{"compound": "CaTa2O6", "space_group": "Pm-3", "method": "a search for surface states (r²SCAN)", "remark": "may differ on a face or cut of like energy; the crystal distorts in a learned potential", "semilocal-DFT surface bandgap [eV]": 2.79}
{"compound": "Co2MnAl", "space_group": "Fm-3m", "method": "r2SCAN meta-GGA", "magnetic moment per atom [μ_B/atom]": 1.03, "experiment": "saturation moment per atom = 0.99 μB (polycrystal, 5 K, SQUID magnetometry)"}
{"compound": "Hf3AlC", "space_group": "Cmcm", "system": "scandium dissolved at low concentration", "method": "r2SCAN meta-GGA", "solution energy of Sc relative to its pure element [eV]": 0.06, "solution enthalpy ΔH_sol of Sc at the solid solubility limit [eV]": 0.27, "Sc solute misfit volume ΔV [Å^3]": 1.2}
{"compound": "Sc6IrSb2", "space_group": "P-62m", "system": "(10-10) face", "method": "RPBE", "RPBE adsorption energy of O [eV]": -3.593}
{"compound": "BaAg3F6", "space_group": "Cmmm", "system": "(131) face", "method": "r2SCAN meta-GGA", "γ_surf [J m-2]": 0.31}
{"compound": "Cd5TeSe4", "space_group": "P3m1", "method": "r²SCAN+rVV10", "heat of formation [eV per atom]": -0.67}
{"compound": "BaSrMgTeO6", "space_group": "F-43m", "method": "HSE06 hybrid DFT", "heat of formation [eV per atom]": -2.33}
{"compound": "In3AlO6", "space_group": "R-3", "system": "(21-34) face", "method": "G0W0@r²SCAN, with the vacuum from r²SCAN", "one-shot GW electron affinity at the most stable facet [eV]": 3.79, "G₀W₀ ionization energy (IE) of the lowest-energy facet [eV]": 7.60}
{"compound": "Ag2CuAsO4", "space_group": "P1", "system": "Pd_Ag center", "method": "the study of a defect (r²SCAN, against HSE06's band edges)", "defect formation energy for a midgap Fermi level, minimized over the allowed atomic chemical potentials [eV]": 0.93}
{"compound": "Fe11Ti5O24", "space_group": "P1", "method": "HSE06 hybrid DFT", "volume per atom [Å³/atom]": 10.3}
{"compound": "K2Mg(CO3)2", "space_group": "R-3m", "method": "HSE06 hybrid DFT", "calculated electronic band gap [eV]": 6.17}
{"compound": "ScPtIn", "space_group": "P-62m", "system": "H_i center", "method": "r2SCAN meta-GGA", "Eb of one added H atom [eV]": 0.20, "effective volume of one added hydrogen atom [Å^3]": 1.0, "change in total magnetic moment of the cell on adding one H atom [Bohr magnetons]": 0.00}
{"compound": "BaGaBi2", "space_group": "I4/mmm", "system": "(112) face", "method": "r²SCAN+rVV10", "WF [eV]": 3.33}
{"compound": "Sr3In3Al", "space_group": "Imm2", "method": "r²SCAN+rVV10", "mean surface energy of the equilibrium morphology [J m-2]": 0.663, "largest {hkl} Wulff area fraction [%]": 34, "ECS flatness": 1.3, "elongation of the equilibrium crystal shape": 1.2, "sphericity (Wulff construction)": 0.89, "energy of formation for a particle 5 nanometres in size [eV per atom]": -0.306}
{"compound": "MgAs2O6", "space_group": "P-31m", "system": "ion: O, by: vacancy, directions: 1", "method": "HSE06 (on a learned potential's structures, which DFT didn't relax again where its forces were small, with any size correction from that potential's own relaxations, and in HSE06's lattice)", "remark": "here with no correction for the supercell's size", "Em(V_O) along the lowest-barrier path (HSE06) [eV]": 1.28}
{"compound": "ScTi2N2", "space_group": "C2/m", "method": "r2SCAN meta-GGA", "bulk modulus B [GPa]": 182}